Eu$_{4}$WO$_{7}$ [P2$_{1}$] by HSE06 -> maximum local magnetic moment 6.77 μ_B, spontaneous magnetization 1.76 T, min(E$_{non}$-FM) − E$_{FM}$ 1 meV per magnetic atom
ThPd3 [R-3m] by r²SCAN -> net magnetic moment μ 0.00 μ_B/atom
SrLa4Al6O16 [Pm] by HSE06 -> calculated smallest direct band-gap energy E$_{g}$,dir 5.30 eV
Mo$_{2}$ZnSi$_{2}$ (221) surface [P4/mbm] by r²SCAN -> work function φ 4.73 eV
Ca$_{5}$In$_{2}$Pb$_{13}$ [P4/m] by r²SCAN -> B$_{0}$ 42 GPa
Zr$_{2}$As (001) surface [P4/nmm] by r²SCAN+rVV10 -> work function φ 4.81 eV
Hf$_{3}$PtB$_{4}$ [P-6m2] by r²SCAN -> E$_{f}$ -0.96 eV atom⁻¹
ZnAl2SiP4 [I-42m] by r²SCAN -> E$_{f}$ -0.57 eV atom⁻¹
CaZr3C2N2 [R-3m] by r²SCAN -> E$_{f}$ -1.36 eV atom⁻¹
BP [P6$_{3}$mc] by r²SCAN -> net magnetic moment μ 0.00 μ_B/atom
CaThPd$_{6}$B (0001) surface [R3m] by r²SCAN -> surface energy γ 1.24 J/m^2
Si$_{31}$P$_{2}$Se$_{32}$S$_{31}$ [P1] by HSE06 -> calculated band-gap energy 1.27 eV
ordered CaGa$_{0.5}$Al$_{1.5}$O$_{4}$ [Pm] by r²SCAN -> E$_{f}$ -3.10 eV atom⁻¹
Lu$_{3}$Ni$_{7}$B$_{2}$ [P6$_{3}$/mmc] by r²SCAN -> volume per atom 12.6 Å3/atom
Sr$_{4}$La$_{3}$Ge$_{13}$ [Cmcm] by r²SCAN -> B$_{0}$ 55 GPa
KZr$_{10}$O$_{2}$N$_{9}$ [R3m] by r²SCAN -> volume per atom 12.4 Å3/atom
pyrite-type SnO$_{2}$ [Pa-3] by HSE06 -> calculated smallest direct band-gap energy E$_{g}$,dir 2.66 eV; vs measured: SnO2 (P42/mnm): band gap 3.6 eV (n-type)
AlAsO$_{4}$ [Cmmm], neutral O vacancy (V$_\text{O}$), oxygen-rich environment by r²SCAN -> formation energy E$_{f}$ 4.09 eV
La$_{3}$Sc$_{2}$AsS$_{6}$ (100) surface [Cmc2$_{1}$] by HSE06, as a correction to r²SCAN+rVV10 -> HSE06 E$_{vac}$ − E$_{VBM}$ at the most stable surface 3.69 eV, electron affinity χ calculated with HSE06 2.36 eV
Cr$_{3}$(BO$_{3}$)$_{2}$ [Pnnm] by HSE06 -> maximum local magnetic moment 3.17 μ_B, spontaneous magnetization 0.00 T, min(E$_{non}$-FM) − E$_{FM}$ -52 meV per magnetic atom
K3DySc2O6 [P63/mcm] by r²SCAN for the defects, against the other code's G0W0 band edges -> p-type pinning energy E$_{pin}$(p) − E$_{VBM}$(G₀W₀) 1.05 eV, n-type pinning energy below the G0W0 conduction band minimum 1.82 eV
Li2CaZr2N4 [R-3m] by r²SCAN -> volume per atom 11.5 Å3/atom
NaSr5Mn6O18 [P63] by r²SCAN -> maximum local magnetic moment 2.30 μ_B, spontaneous magnetization 0.00 T, absolute DOS spin polarization at E$_{F}$ 0.00 %, min(E$_{non}$-FM) − E$_{FM}$ -84 meV per magnetic atom
CsPdRh$_{2}$Te$_{6}$ [P-31m] by r²SCAN -> modulus of elasticity in shear 14 GPa, modulus of elasticity 37 GPa
Cs$_{2}$S$_{3}$O$_{10}$ [P-1] by r²SCAN+rVV10 -> E$_{f}$ -1.69 eV atom⁻¹
GaAlAs2 [P63mc] by r²SCAN+rVV10 -> B$_{0}$ 76 GPa
InRe$_{3}$N$_{6}$ [R32], elements: metals by r²SCAN -> lowest antisite pair formation energy 9.41 eV
Ti$_{2}$Ni$_{4}$Pd$_{5}$Al [P4/mmm], neutral Ti vacancy (V$_\text{Ti}$) by r²SCAN -> change in net spin moment caused by a single vacancy 3.99 μ_B
Sc$_{4}$Ta$_{2}$C$_{5}$ [Cm] by r²SCAN -> E$_{f}$ -0.76 eV atom⁻¹
Rb4TiSiAs4 [I222] by the study of doping limits (r²SCAN+rVV10, against HSE06's band edges) -> n-type doping limit below the conduction band minimum -0.31 eV
GeSi2O6 [P42/mnm] by HSE06 -> calculated smallest direct band-gap energy E$_{g}$,dir 5.95 eV
CsSrI$_{3}$ [Cmcm] by an estimate of Ce³⁺'s light (r²SCAN+U ΔSCF and a learned potential's force constants, scaled to measurement) -> estimated photon energy of 5d → 4f emission from trivalent cerium 3.08 eV